Calculated properties

HfZr2MoN4 [Pmmm] by BEEF-vdW → density of states within about 0.2 eV of the Fermi level 0.387 states/eV per atom
RbP3 [I4/mcm] by HSE → calculated band gap 1.95 eV
strontium orthosilicate [P2_1/m] by rigid-ion Morse (force field) → lowest optical phonon at the zone centre (negative if imaginary) 43.77 cm⁻¹
InGa2BSb4 [Pm] by AM05 (remark: doubtful: the average over energy may be far from the value at the Fermi level itself, and can even change the other way) → density of states within about 0.2 eV of the Fermi level 0.058 states/eV per atom
AlBN2 [Pm] by TASK → calculated smallest direct gap 4.322 eV
LaYCu2 [Amm2], at the lattice parameters of LaYPd2 by r²SCAN+SOC → density of states within about 0.2 eV of the Fermi level 0.810 states/eV per atom, mean Fermi velocity 2.929 10⁵ m/s
ZnGa2SiAs4 [I-42m], +2% biaxial strain in (100), no Poisson relaxation by HSE → calculated smallest direct gap 1.281 eV, energy relative to the unstrained cell 9.030 meV/atom, mean in-plane stress, positive in tension 3.100 GPa
GaAl4N2As3 [R3m], (0001) plane strained biaxially by +0.75% by PET-MAD-S 1.6 (machine-learned potential) → lowest optical phonon at the zone centre (negative if imaginary) 55.18 cm⁻¹
Y3BiS4Se2 [Pm] by HSE06+D3(BJ) → calculated band gap 2.53 eV
HfNi [Cmcm], at the lattice parameters of HfPd by WC → density of states within about 0.2 eV of the Fermi level 0.723 states/eV per atom, mean Fermi velocity 2.959 10⁵ m/s
rock-salt SnSe [Fm-3m] by GGA-PBEsol → bulk modulus 55 GPa; vs measured: SnSe (alpha-SnSe, GeS type, orthorhombic Pnma): bulk modulus = 31.1 GPa (synchrotron powder XRD in DAC)
Au2InSn [Pm] by HSE → density of states within about 0.2 eV of the Fermi level 0.289 states/eV per atom, mean Fermi velocity 11.78 10⁵ m/s
Hg2I4BrCl [P1] by SCAN+rVV10 → mean electron mass 0.68 m_e
SnGe3 [R3m], (0001) plane strained biaxially by +0.5% by GGA-PBEsol → density of states within about 0.2 eV of the Fermi level 0.071 states/eV per atom, energy relative to the unstrained cell 0.527 meV/atom, mean in-plane stress, positive in tension 0.645 GPa
BiIn2SbTe6 [Pm] by rVV10 → volume 33.9 Å³/atom
Si7C [P-4m2], at 5 GPa by PBEsol+D3(BJ) → density of states within about 0.2 eV of the Fermi level 0.058 states/eV per atom